Computed values

[GGA-PBEsol] monoclinic BiInO4 [No. 13], (001) in-plane biaxial strain of +1.5%: strain-induced change in total energy = 3.884 meV per atom, mean in-plane stress σ∥ (positive = tensile) = 3.091 GPa
[WC] β-mercuric sulfide [No. 216], (001) in-plane biaxial strain of +2% (remark: doubtful: the pseudopotential, basis or grid may have caused an error; without LO-TO splitting): highest phonon wavenumber at q = 0 (without LO–TO splitting) = 212 cm-1; vs experiment: HgS (F-43m): highest zone-centre phonon 177 cm⁻¹ (film, optical spectra)
[GGA-PBEsol] rhombohedral Zn3CdSe3Te [No. 160] (remark: doubtful): static k value = 11
[r²SCAN] RbKAlF5 [Pmmm]: minimum optical phonon frequency ω_min at the Γ point (imaginary modes negative) = 73.74 cm-1, one-third of the trace of the high-frequency dielectric tensor = 1.838, orientationally averaged refractive index in the long-wavelength limit = 1.356
[r²SCAN+rVV10+SOC] monoclinic Ag2CO3 (silver(I) carbonate) [No. 11]: mean atomic volume = 12 A^3/atom; vs experiment: volume 12.57 Å³/atom (diffraction)
[GGA-PBEsol] B20 RuGe, -2% uniaxial strain parallel to [001]: minimum optical phonon frequency ω_min at the Γ point (imaginary modes negative) = 114.0 cm-1
[GGA-PBEsol] rhombohedral Al2In3AsSb4 [No. 160], (10-10) in-plane biaxial strain of -2%: mean atomic volume = 30 A^3/atom
[GGA-PBEsol] rhombohedral K3SbSe3 [No. 160]: theoretical energy band gap = 1.8 eV
[HSE] tetragonal Au2VZr5 [No. 115] (remark: not the ground state): mean density of states in a window of roughly ±0.4 eV centred on EF = 0.538 states/eV per atom, electron spin polarization in an energy window around EF = -6.21 %, max. Γ phonon freq. (computed cell) = 240.4 cm-1, maximum local spin moment = 2.490 μB, formation energy referenced to the Pm-3n phases of V3Au and Zr3Au = -45.76 meV per atom
[BLYP] rhombohedral Ga2B2P3Sb [No. 160], in the Al2B2P3Sb lattice: theoretical smallest valence-to-conduction band gap at the same k-point = 0.446 eV
[HSE] trigonal Ti6O [No. 162], +2% biaxial strain parallel to (11-20), zero out-of-plane strain (remark: without LO-TO splitting): highest phonon wavenumber at q = 0 (without LO–TO splitting) = 480 cm-1
[RS-DDH] rutile stannic oxide: theoretical energy band gap = 3.2 eV; vs experiment: band gap 3.5 eV (rutile)